gamma-TiCu: theory against experiment

### Melting point
| source | value | notes |
|---|---|---|
| PET-MAD, by thermodynamic integration, by a universal potential | 1286 K | calculated |
| DFT (PBEsol) | 1201 K | calculated |
| experiment | 984 °C, or 1257 K | δ, CuTi type, congruent |
| experiment | 1244 K | differential scanning calorimetry |
| experiment | 1258 K | - |
| experiment | 982 °C, or 1255 K | - |

### Volume
| source | value | notes |
|---|---|---|
| RPBE | 14.9 Å³/atom | calculated |
| DFT (PBE) | 14.45 Å³/atom | calculated |
| DFT-LDA | 13.33 Å³/atom | calculated |
| SCAN | 13.9 Å³/atom | calculated |
| PBEsol+D3(BJ)-ATM | 13.33 Å³/atom | calculated |
| PW91 | 14.32 Å³/atom | calculated |
| HSE12s | 14.28 Å³/atom | calculated |
| r2SCAN meta-GGA | 14.1 Å³/atom | calculated |
| PET-OMAD-S (machine-learned potential) | 13.82 Å³/atom | calculated |
| DFT (PBEsol) | 13.83 Å³/atom | calculated |
| PET-MAD-S 1.6 (machine-learned potential) | 14.14 Å³/atom | calculated |
| SOGGA | 13.74 Å³/atom | calculated |
| optB88-vdW | 14.29 Å³/atom | calculated |
| HSE06 hybrid DFT | 14.25 Å³/atom | calculated |
| experiment | 14.22 Å³/atom | diffraction |

### Formation energy
| source | value | notes |
|---|---|---|
| MACE-MPA-0 (machine-learned potential) | -0.137 eV/atom | calculated |
| PET-OMat-S (machine-learned potential) | -0.15 eV/atom | calculated |
| SevenNet-l3i5 (machine-learned potential) | -0.165 eV/atom | calculated |
| DFT (PBEsol) | -0.144 eV/atom | calculated |
| r2SCAN+rVV10 | -0.142 eV/atom | calculated |
| PET-OMAD-S (machine-learned potential) | -0.159 eV/atom | calculated |
| revPBE | -0.133 eV/atom | calculated |
| DFT (PBE) | -0.146 eV/atom | calculated |
| PET-MAD-S 1.6 (machine-learned potential) | -0.153 eV/atom | calculated |
| vdW-DF-cx | -0.142 eV/atom | calculated |
| SevenNet-0 (machine-learned potential) | -0.172 eV/atom | calculated |
| r2SCAN meta-GGA | -0.143 eV/atom | calculated |
| AM05 | -0.141 eV/atom | calculated |
| DFT-LDA | -0.147 eV/atom | calculated |
| experiment | -19.2 kJ/mol, or -0.0995 eV/atom | formation enthalpy, powder, high-temperature calorimetry |

### Lattice constant a
| source | value | notes |
|---|---|---|
| DFT (PBEsol) | 3.077 Å | calculated |
| DFT (PBE) | 3.124 Å | calculated |
| r2SCAN meta-GGA | 3.102 Å | calculated |
| experiment | 3.13 Å | γ, tetragonal, X-ray powder diffraction |

### Lattice constant c
| source | value | notes |
|---|---|---|
| DFT (PBE) | 5.924 Å | calculated |
| r2SCAN meta-GGA | 5.866 Å | calculated |
| DFT (PBEsol) | 5.84 Å | calculated |
| experiment | 5.9 Å | γ, B11 |
| experiment | 5.92 Å | B11 |